Simulation summary

Formula	Symmetry	Case	Functional	Remark	Result	measured
CoMnSnTi	F-43m	-	HSE06	-	theoretical widest gap in the density of states around E_F 0.982 eV; theoretical energy of the lowest unoccupied state relative to the highest occupied state 0.982 eV	-
GaI4In2Na	P2/m	-	HSE06	-	theoretical widest gap in the density of states around E_F 1.866 eV; theoretical energy of the lowest unoccupied state relative to the highest occupied state 1.866 eV	-
Cu3NbSe3Te	R3m	Sb on the Te site, on 1 of 4 sublattice sites	HSE06	-	theoretical widest gap in the density of states around E_F 1.603 eV; theoretical energy of the lowest unoccupied state relative to the highest occupied state 0.000 eV	-
dipotassium hexafluorozirconate	C2/c	Cl on the F site (5-fold site), on 1 of 24 sublattice sites	HSE06	-	theoretical widest gap in the density of states around E_F 6.627 eV; theoretical energy of the lowest unoccupied state relative to the highest occupied state 6.627 eV	-
Br5ClHfRb2	I4mm	neutral Rb vacancy defect, 36 atoms per supercell	HSE06	doubtful: a missing or small moment may come from starting with too little spin, or none	theoretical widest gap in the density of states around E_F 4.337 eV	-
germanium disulphide	P42/nmc	Se on the S site, on 1 of 16 sublattice sites	DD-r2SCANH	-	theoretical widest gap in the density of states around E_F 2.372 eV; theoretical energy of the lowest unoccupied state relative to the highest occupied state 2.372 eV	undoped GeS2 (amorphous): optical gap = 3.07 eV
SnGa2O4	Ama2	N substituting for O (site 1 of 3), 1 in 24	DD-r2SCANH	-	theoretical widest gap in the density of states around E_F 2.536 eV; theoretical energy of the lowest unoccupied state relative to the highest occupied state 1.982 eV; total spin moment per cell 1 Bohr magnetons; largest local spin magnetic moment μ_spin 0.463 Bohr magnetons	-
BaIO6Tl	P312	neutral interstitial O, 27 atoms per supercell	DD-RSH-CAM	-	theoretical widest gap in the density of states around E_F 4.219 eV; theoretical energy of the lowest unoccupied state relative to the highest occupied state 4.219 eV	-
ordered Mg0.375Cd0.25Zn0.375Se	Pm	Sb on the Se site (site 7 of 8), on 1 of 16 sublattice sites	DD-PBE0	doubtful	theoretical widest gap in the density of states around E_F 0.525 eV; total spin moment per cell 1 Bohr magnetons; largest local spin magnetic moment μ_spin 0.351 Bohr magnetons	-
zinc monoxide	F-43m	Co on the Zn site, on 1 of 16 sublattice sites	DD-r2SCANH	doubtful	theoretical widest gap in the density of states around E_F 1.804 eV	undoped ZnO (zinc blende, F-43m): band gap = 3.27 eV
ordered Cd0.5Hg0.5Se0.5Te0.5	Pmc21	P on the Te site, 12.5% P substitution	HSE06	-	theoretical widest gap in the density of states around E_F 0.669 eV; theoretical energy of the lowest unoccupied state relative to the highest occupied state 0.000 eV	-
rhombohedral cadmium metastannate	-	Be on the Cd site, on 1 of 8 sublattice sites	HSE06	-	theoretical widest gap in the density of states around E_F 2.959 eV; theoretical energy of the lowest unoccupied state relative to the highest occupied state 2.959 eV	undoped CdSnO3 (ilmenite, R-3): band gap = 3.07 eV
RbSO2H	C2/m	neutral Rb vacancy (10-fold site), 40-atom cell	DD-RSH-CAM	-	theoretical widest gap in the density of states around E_F 4.201 eV; theoretical energy of the lowest unoccupied state relative to the highest occupied state 0.000 eV; total spin moment per cell 1 Bohr magnetons; largest local spin magnetic moment μ_spin 0.424 Bohr magnetons	-
Cd6SSe2Te3	C222	neutral F interstitial defect, 24 atoms per supercell	HSE06	-	theoretical widest gap in the density of states around E_F 1.454 eV; theoretical energy of the lowest unoccupied state relative to the highest occupied state 0.000 eV	-
LaTaO4	Cmc21	C substituting for O (site 1 of 4), 12.5% C	HISS	-	theoretical widest gap in the density of states around E_F 2.120 eV; theoretical energy of the lowest unoccupied state relative to the highest occupied state 2.120 eV; total spin moment per cell 2 Bohr magnetons; largest local spin magnetic moment μ_spin 1.138 Bohr magnetons	-
CoGaLa3S7	P63	neutral Cu interstitial defect, 24 atoms per supercell	B3PW91	-	theoretical widest gap in the density of states around E_F 1.761 eV; theoretical energy of the lowest unoccupied state relative to the highest occupied state 1.761 eV; total spin moment per cell 5 Bohr magnetons; largest local spin magnetic moment μ_spin 2.471 Bohr magnetons	-
akimotoite (MgSiO3)	R-3	Fe substituting for Mg, 1 in 8	HSE06	doubtful	theoretical widest gap in the density of states around E_F 3.997 eV	undoped MgSiO3 (enstatite, Pbca): band gap = 8.8 eV (300 K, normal-incidence specular reflectance)
tetragonal perovskite barium metatitanate	-	Sr on the Ba site, 25% Sr substitution	ωB97X	-	theoretical widest gap in the density of states around E_F 8.335 eV; theoretical energy of the lowest unoccupied state relative to the highest occupied state 8.335 eV	BaTiO3 (P4mm): band gap = 3.2 eV (undoped)
ordered In0.125Ga0.875Te0.25Se0.75	P1	neutral Se vacancy defect (site 5 of 6), 32 atoms per supercell	HISS	-	theoretical widest gap in the density of states around E_F 1.278 eV; theoretical energy of the lowest unoccupied state relative to the highest occupied state 1.278 eV	-
AgCrO3F	C2/m	-	DD-RSH-CAM	-	theoretical widest gap in the density of states around E_F 4.169 eV; theoretical energy of the lowest unoccupied state relative to the highest occupied state 4.169 eV	-
B4Mg11N12Sc	Cm	short dopant–dopant distance	HSE06	-	theoretical widest gap in the density of states around E_F 1.605 eV; theoretical energy of the lowest unoccupied state relative to the highest occupied state 1.605 eV	-
SrP2	P21/c	Te substituting for P (site 2 of 3), 1 in 24	HSE06	-	theoretical widest gap in the density of states around E_F 0.506 eV; theoretical energy of the lowest unoccupied state relative to the highest occupied state 0.000 eV	undoped SrP2 (P21/c): band gap = 1.3 eV (UV-vis spectroscopy)
nickel orthovanadate	Cmce	Bi on the Ni site (site 1 of 2), on 1 of 6 sublattice sites	HSE06	-	theoretical widest gap in the density of states around E_F 2.388 eV; theoretical energy of the lowest unoccupied state relative to the highest occupied state 0.000 eV; total spin moment per cell 9 Bohr magnetons; largest local spin magnetic moment μ_spin 1.709 Bohr magnetons	undoped Ni3V2O8 (Kagome staircase, Cmce): band gap = 2.29 eV (single crystal, 300 K, optical absorption)
BeP2	C2/c	Cl substituting for Be (site 2 of 2), 1 in 8	HSE06	-	theoretical widest gap in the density of states around E_F 1.427 eV; theoretical energy of the lowest unoccupied state relative to the highest occupied state 0.000 eV	-
BeCl3Rb	C2/m	-	HISS	-	theoretical widest gap in the density of states around E_F 7.681 eV; theoretical energy of the lowest unoccupied state relative to the highest occupied state 7.681 eV	-
ordered In0.5Ga0.5P	P1	Zn on the Ga site (site 2 of 2), on 1 of 8 sublattice sites	r2SCAN	-	theoretical widest gap in the density of states around E_F 1.481 eV; theoretical energy of the lowest unoccupied state relative to the highest occupied state 0.000 eV	In0.5Ga0.5P (phase not stated): band gap = 1.83 eV (p-type)
Ge4SeSn3Te6	Cm	neutral Ge vacancy defect (site 1 of 4), 42 atoms per supercell	HSE06	-	theoretical widest gap in the density of states around E_F 0.298 eV; theoretical energy of the lowest unoccupied state relative to the highest occupied state 0.000 eV	-
CdSe2TeZn2	Cm	-	r2SCAN	-	theoretical widest gap in the density of states around E_F 1.324 eV; theoretical energy of the lowest unoccupied state relative to the highest occupied state 1.324 eV	-
Al5GaP3Sb3	Pm	-	HSE06	-	theoretical widest gap in the density of states around E_F 1.053 eV; theoretical energy of the lowest unoccupied state relative to the highest occupied state 1.053 eV	-
hexagonal gallium mononitride	-	Ni on the Ga site, on 1 of 18 sublattice sites	PBEsol	doubtful	theoretical widest gap in the density of states around E_F 0.598 eV	undoped GaN (wurtzite, P63mc): band gap = 3.4 eV (at Γ)
BrEu2H3	P-3m1	neutral He interstitial defect, 24 atoms per supercell	r2SCANh	doubtful	theoretical widest gap in the density of states around E_F 0.668 eV; theoretical energy of the lowest unoccupied state relative to the highest occupied state 0.668 eV	-
zinc aluminate spinel	Fd-3m	-	DD-RSH-CAM	-	theoretical widest gap in the density of states around E_F 8.079 eV; theoretical energy of the lowest unoccupied state relative to the highest occupied state 8.079 eV	-